According to PBEsol, GeSeTe (I212121) has an onset of the high-absorption region (α ≥ 10/μm) of 1.414 eV, a reflectance at 589 nm of 37.30 %, a real part of the complex refractive index at 589 nm of 3.119, an extinction coefficient at 589 nm of 1.712, a real part of the complex refractive index at 193 nm of 1.409 and an extinction coefficient at 193 nm of 1.938.
At the vdW-DF3-opt2 level, NbVC (Pnma) shows a computed band-gap energy of 0.0 eV.
Measurements on WO3 (monoclinic, P21/c) find a band gap of 2.8 eV. At the DSH level, WO3 (P4/nmm) shows a computed maximum gap around the Fermi energy of 2.389 eV and a computed highest occupied to lowest unoccupied eigenvalue gap of 2.389 eV.
According to HSE06, CsRb3Au4 (R-3m) has a computed band-gap energy of 0.7 eV.
According to r2SCAN, a neutral Al vacancy (14-fold site) in RuRh2Al3 (P4/mmm) (24-atom cell) has an average outward relaxation of the first-neighbor shell around the defect of -0.021 angstrom and a largest displacement of a host atom of 0.058 angstrom.
Experimentally, Mo2S3Se (alloy, P63/mmc) has an optical gap of 1.79 eV (1 layer, photoluminescence). According to r²SCAN+D3(BJ), I_S (site 3 of 3) in Mo2S3Se (P-6m2) (1/18 substitution) has a computed maximum gap around the Fermi energy of 0.467 eV and a computed highest occupied to lowest unoccupied eigenvalue gap of 0.000 eV.
At the PBEsol level, F_O (site 3 of 7) in GeSi4O10 (Cm) (1/20 substitution) shows a substitutional energy of 2.9 eV.
According to N12, Ba2Ti2Fe2As4O (Fmmm) has a N(E) within ~0.4 eV of EF of 0.686 states/eV per atom.
At the HSE06 level, InAl3Sb4 (P1) (remark: doubtful) shows a me* of 0.20 m₀.
According to rVV10, P_Se (site 1 of 3) in Nb2Mo2S5Se3 (P1) (1/6 substitution) has a substitutional energy of 1.2 eV.
According to LDA, neutral V_Si (site 7 of 10) in SnSi10C (Pm) (48 atoms per supercell) (remark: doubtful) has a total spin moment ms of the cell of 0.002 μB and a largest local spin magnetic moment μ_spin of 0.000 μB.
According to N12, Li substituting for W in hexagonal WSi2 (P6222) (1 in 9) (remark: doubtful: it includes the strain energy of another functional's geometry) has a substitutional energy of 1.3 eV.
According to MACE-MPA-0 (machine-learned potential), P substituting for Te in SrAgTeF (P4/nmm) (1 in 8) has a substitutional energy of 1.2 eV.
At the GW (G0W0 from PBE) level, neutral S_Se in MgPbSSe (P-6m2) (32 atoms per supercell) shows a computed maximum gap around the Fermi energy of 1.121 eV and a computed highest occupied to lowest unoccupied eigenvalue gap of 1.121 eV.
According to PET-OMat-S (machine-learned potential), Mn2Fe4Ni (R-3m) has a cell volume per atom of 11 A^3/atom.
At the PBEsol level, RhNi4 (I4/mmm) shows a lowest zone-centre optic mode frequency (negative when imaginary) of 121.0 cm-1.
At the r2SCAN level, neutral V_Ba (site 2 of 3) in Ba3CaTe4 (P2/c) (32-atom supercell, elemental reference states) shows a formation energy E_f of 6.5 eV.
At the SevenNet-0 (machine-learned potential) level, Nb7Rh6 (R-3m) shows a C44 of 24.02 GPa, a Hill-averaged Poisson ratio of 0.420, a polycrystalline longitudinal sound velocity of 5.009 km s⁻¹, a S-wave velocity of the polycrystalline material of 1.863 km s⁻¹ and a Debye temperature from elastic constants of 247.3 K.
At the r2SCAN level, RbPbAs (P63mc) shows a cell parameter a of 4.342 angstrom and a lattice parameter c of 13.09 angstrom.
According to HSE06, a (010) thin film of TiRh2 (thickness of about 8 Å, with substitution of the outermost Rh by Ni) has a computed band-gap energy of 0.0 eV.
According to r2SCAN, the (11-20) face of MAX-phase Nb2GaC (thickness t = 6.2 Å) has an electron work function of 3.5 eV.
At the HSE06 level, the (110) face of CdGeN2 (I-42d) (thickness t = 5.2 Å) shows a computed minimum direct band gap of 2.183 eV.
According to HSE06, the (010) face of KTl2Br3 (Immm) (thickness t = 13.1 Å) has a surface energy γ of 0.1 J/m².
At the rev-vdW-DF2 level, Mg4AlGa3S10 (Cm) shows a formation energy from the elements of -1.2 eV per atom.